First-principles data

hybrid DFT (HSE06) gives orthorhombic BaAl2Te2Se2 (No. 66) a computed E_g of 2.91 eV.
hybrid DFT (HSE06) gives tetragonal Mg2CdZnSe4 (No. 121) a computed E_g of 2.65 eV.
DFT (PBEsol) gives cubic Sc31TaAg32 (No. 229) a computed E_g of 0.00 eV.
hybrid DFT (HSE06) predicts that orthorhombic CaLu2O4 (No. 63) has a computed E_g of 4.76 eV.
HSE06+D3 predicts that orthorhombic Ag2HgSI2 (No. 36) has a computed E_g of 2.39 eV.
HSEsol predicts that tetragonal Cu8HgBe15Ga8Te32 (No. 81) has a computed E_g of 1.63 eV.
hybrid DFT (HSE06) gives rhombohedral Ge2TeSe (No. 166) a computed E_g of 0.53 eV.
DFT (r2SCAN) predicts that monoclinic TlSc15Ta16O64 (No. 5) has a computed E_g of 3.78 eV.
DD-RSH-CAM with spin-orbit coupling gives MgBe2Se3 (Cc) a computed E_g of 3.99 eV.
G0W0 with spin-orbit coupling predicts that tetragonal BeSnP2 (No. 122) has a computed E_g of 1.79 eV.
an optimally tuned hybrid with spin-orbit coupling predicts that monoclinic AgBO2 (No. 9) has a computed E_g of 4.57 eV.
r2SCAN+rVV10 gives Cu3PS4 (Pmn21) a computed E_g of 1.38 eV.
DD-RSH-CAM with spin-orbit coupling gives W(N3)6 (P-3) a computed E_g of 3.86 eV.
DFT (r2SCAN) predicts that monoclinic Ce2PbC2 (No. 15) has a computed E_g of 0.00 eV.
Experiment gives ZnIn2Se4 (I-4) a band gap of 1.82 eV (defect chalcopyrite, photoelectric). DD-r2SCANH with spin-orbit coupling predicts that ZnIn2Se4 (I-4) has a computed E_g of 2.14 eV.
hybrid DFT (HSE06) gives Y2MnS4 (Cmc21) a computed E_g of 2.01 eV.
Experiment gives Sr2ZnMoO6 (I4/m) a band gap of 2.7 eV (powder, diffuse reflectance). hybrid DFT (HSE06) gives monoclinic Sr2ZnMoO6 (No. 14) a computed E_g of 3.66 eV.
DFT (r2SCAN) predicts that cubic Zr2O (No. 224) (no spin) has a computed E_g of 0.00 eV.
In experiments on Y2O2S (P-3m1), the band gap is 4.8 eV. hybrid DFT (HSE06) predicts that hexagonal Y2O2S (P-3m1) has a computed E_g of 4.14 eV.
DFT (r2SCAN) gives monoclinic Pd4GeAs3 (No. 6) a computed E_g of 0.00 eV.
hybrid DFT (HSE06) gives rhombohedral Ca3Al2O6 (No. 166) a computed E_g of 4.69 eV.
hybrid DFT (HSE06) gives LiMgPO4 (Pnma) a computed E_g of 7.60 eV.
hybrid DFT (HSE06) predicts that GdScO2 (R-3m) has a computed E_g of 0.59 eV.
HSE06+D3 gives orthorhombic Au2GeSe2S (No. 36) a computed E_g of 0.35 eV.
r2SCANh predicts that Ti15NbS32 (R-3m) has a computed E_g of 0.00 eV.
hybrid DFT (HSE06) predicts that cubic Zn3BeTe4 (No. 215) has a computed E_g of 2.73 eV.
an optimally tuned hybrid gives orthorhombic MgCrO4 (No. 63) a computed E_g of 4.56 eV.
DD-r2SCANH with spin-orbit coupling predicts that trigonal Ga4Al2O9 (No. 165) has a computed E_g of 7.02 eV.
hybrid DFT (HSE06) gives orthorhombic SrGa2B2O7 (No. 63) a computed E_g of 5.98 eV.
DD-RSH-CAM with spin-orbit coupling predicts that ZnSc2O4 spinel has a computed E_g of 6.39 eV.
hybrid DFT (HSE06) predicts that tetragonal Li2HgHfF8 (No. 82) has a computed E_g of 6.07 eV.
DD-r2SCANH predicts that cubic Sr2HoTaO6 (No. 225) (remark: 4f levels left out) has a computed E_g of 6.14 eV.